DFT results

KAs4O6I (space group P6/mmm), +1% biaxial strain in the (0001) plane by GGA-PBEsol → m_h* (harmonic average over directions) 0.864 m_e, E(ε) − E(0) 2.013 meV per atom, mean in-plane stress (negative in compression) 1.836 GPa
rhombohedral GeSe by GGA-PBE (remark: doubtful) → m_h* (harmonic average over directions) 0.217 m_e
delta-H3AlO3, -2% biaxial strain in the (001) plane by GGA-PBE (remark: doubtful) → m_h* (harmonic average over directions) 2.157 m_e
ordered K0.5Li0.5Ta0.5Nb0.5O3 (space group R3) by PW91 (remark: doubtful) → m_h* (harmonic average over directions) 2.115 m_e
Al5P4Bi (space group I-4) by revPBE+D3 → m_h* (harmonic average over directions) 0.327 m_e, Voigt–Reuss–Hill shear modulus 42.86 GPa, Hill Young's modulus E_H 108.4 GPa, elastic stiffness constant C11 123.9 GPa, elastic stiffness constant C12 47.89 GPa
Ga6Al2TeSe7 (space group P3m1), -0.5% biaxial strain in the (10-10) plane by r²SCAN+D3(BJ) → m_h* (harmonic average over directions) 0.280 m_e, E(ε) − E(0) 0.372 meV per atom, mean in-plane stress (negative in compression) -0.362 GPa
Li4AgBr5 (space group I4/mmm), at 2 GPa by GGA-PBE → m_h* (harmonic average over directions) 0.483 m_e
SnSi5C6 (space group P3m1), -1.6% biaxial strain in the (0001) plane by PBE+D3 → m_h* (harmonic average over directions) 0.614 m_e, E(ε) − E(0) 9.646 meV per atom, mean in-plane stress (negative in compression) -8.854 GPa
Sc2GaN3 (space group P-3m1) by DFT-LDA → m_h* (harmonic average over directions) 0.657 m_e
HfO2 (space group Pca21) by GGA-PBEsol → m_h* (harmonic average over directions) 1.918 m_e
MgGe3Zn2O6 (space group P3m1), on the lattice of MgSn3Zn2O6 by r²SCAN+rVV10 (remark: doubtful) → m_h* (harmonic average over directions) 1.086 m_e
TeCl2 (space group P4_2/mnm) by r²SCAN+D3(BJ) (remark: doubtful) → m_h* (harmonic average over directions) 1.914 m_e
PbZnO2 (space group P4mm), +2.4% uniaxial strain along [110], other dimensions held by mBJ (remark: doubtful) → m_h* (harmonic average over directions) 0.945 m_e
Sn2PF (space group Pmn2_1) by optB88-vdW → m_h* (harmonic average over directions) 0.642 m_e
Sc3Al2GaN6 (space group Pmm2) by r²SCAN → m_h* (harmonic average over directions) 0.453 m_e
LiNbO3-type ZnGeO3 (space group R3c), -1% biaxial strain in the (10-10) plane by DFT-LDA → m_h* (harmonic average over directions) 2.587 m_e, E(ε) − E(0) 2.299 meV per atom, mean in-plane stress (negative in compression) -4.007 GPa
Pb2ZrSnO6 (space group Pmm2), on the lattice of Pb2TiSnO6 by r²SCAN → m_h* (harmonic average over directions) 0.565 m_e
Mg2HgO3 (space group Immm) by GGA-PBEsol (remark: doubtful: the gap is so narrow that the bands may be inverted) → m_h* (harmonic average over directions) 1.191 m_e
ZnScAlO4 (space group Imma) by GGA-PBEsol (remark: doubtful) → m_h* (harmonic average over directions) 1.192 m_e
AlPO4 (space group I-4), +2.4% uniaxial strain along [110], other dimensions held by AM05 (remark: doubtful) → m_h* (harmonic average over directions) 9.181 m_e
ordered Sb2S1.5Se1.5 (space group Pmc2_1), +2.4% uniaxial strain along [001] by PBE+D3(BJ) → m_h* (harmonic average over directions) 0.614 m_e, E(ε) − E(0) 1.421 meV per atom, axial stress under uniaxial loading (tensile positive) 0.768 GPa
La4N2O3 (space group Pnnm) by GGA-PBE → m_h* (harmonic average over directions) 1.782 m_e
Y2GaN3 (space group P3m1), on the lattice of In2GaN3 by AM05 → m_h* (harmonic average over directions) 2.221 m_e
SrPbSn2O6 (space group P4/mmm) by r²SCAN (remark: doubtful) → m_h* (harmonic average over directions) 1.341 m_e
Hf3GeO8 (space group Pmm2) by GGA-PBE (remark: doubtful) → m_h* (harmonic average over directions) 1.798 m_e
AgGaSSe (space group Pc), P1 order with 50% unlike pairs by GGA-PBE → m_h* (harmonic average over directions) 0.208 m_e, energy relative to the ordered I212121 structure 3.571 meV per atom
cubic PbTiO3 by GLLB-SC → m_h* (harmonic average over directions) 0.534 m_e
SnZrO3 (space group P4mm) by r²SCAN → m_h* (harmonic average over directions) 0.546 m_e
Zr3Ge3N8 (space group C2) by GLLB-SC (remark: doubtful) → m_h* (harmonic average over directions) 1.350 m_e
Al3PAs2 (space group Cmc2_1), -1.5% uniaxial strain along [010] by PBEsol+D3 → m_h* (harmonic average over directions) 0.331 m_e
WS2 (space group P6_3/mmc), -0.75% uniaxial strain along [1-100] by PBE+D3(BJ) → m_h* (harmonic average over directions) 0.644 m_e, E(ε) − E(0) 0.768 meV per atom, axial stress under uniaxial loading (tensile positive) -1.817 GPa [measured: WS2 (single layer, P63/mmc): hole mass = 0.4 m_e (monolayer, film, 110 K, ARPES)]
SrPbTi2O6 (space group P4/mmm), -3% biaxial strain in the (001) plane by GGA-PBEsol → m_h* (harmonic average over directions) 0.686 m_e, E(ε) − E(0) 28.36 meV per atom, mean in-plane stress (negative in compression) -13.12 GPa